Calculated properties

r²SCAN+rVV10 gives monoclinic HfO2 (space group P21/c) (+1.2% biaxial strain in the (001) plane) (remark: doubtful) a hole effective mass (harmonic mean over directions) of 2.418 m0.
GGA-PBE gives InGaAlN3 (space group Cm) (+1.12% shear strain between [001] and [010]) a hole effective mass (harmonic mean over directions) of 0.352 m0, an E_strained − E_unstrained of 0.450 meV/atom and a τ of 1.020 GPa.
WC predicts that LuNbO₄ (space group P2₁, no. 4) (remark: doubtful) has a hole effective mass (harmonic mean over directions) of 2.153 m0.
r²SCAN+D3(BJ)-ATM gives Li₂H₆SeSO₁₀ (space group P1, no. 1) (remark: doubtful: this method may have relaxed the cell to another structure than the given one) a hole effective mass (harmonic mean over directions) of 4.133 m0.
GFN1-xTB (tight binding) gives 8H-SiC (space group P63mc) (+1.6% uniaxial strain along [1-100], other dimensions held) a hole effective mass (harmonic mean over directions) of 0.852 m0. As measured, unstrained SiC (phase not stated) has a hole mass of 1 m_e (mean value).
vdW-DF-C09 predicts that Al₃B₅N₈ (space group Imm2, no. 44) (under 4.5 GPa pressure) (remark: doubtful) has a hole effective mass (harmonic mean over directions) of 1.198 m0.
GLLB-SC gives B3 AlP a hole effective mass (harmonic mean over directions) of 0.392 m0.
PBE+D3(BJ) gives InTe (space group P6̄m2, no. 187) (-1.5% (0001) biaxial strain) a hole effective mass (harmonic mean over directions) of 0.138 m0, an E_strained − E_unstrained of 3.592 meV/atom and an average in-plane normal stress (+ tensile, − compressive) of -0.981 GPa. Measurements on unstrained InTe (tetragonal, I4/mcm) find a hole mass of 0.26 m_e.
LDA predicts that wurtzite CdTe (space group P63mc) (-1% biaxial strain in the (0001) plane) has a hole effective mass (harmonic mean over directions) of 0.164 m0, an E_strained − E_unstrained of 1.625 meV/atom and an average in-plane normal stress (+ tensile, − compressive) of -0.786 GPa. When unstrained CdTe (F-43m) is measured, the hole mass is 0.72 mₑ (of the heavy hole).
mBJ gives In2GaAlS5O (space group Cm) (-2.4% uniaxial strain along [010]) (remark: doubtful) a hole effective mass (harmonic mean over directions) of 0.786 m0.
GGA-PBE gives ZrSiC₂ (space group R3m, no. 160) a hole effective mass (harmonic mean over directions) of 0.826 m0.
GGA-PBE gives In₇P₆As (space group Imm2, no. 44) (remark: doubtful: the gap is so narrow that the bands may be inverted) a hole effective mass (harmonic mean over directions) of 0.064 m0.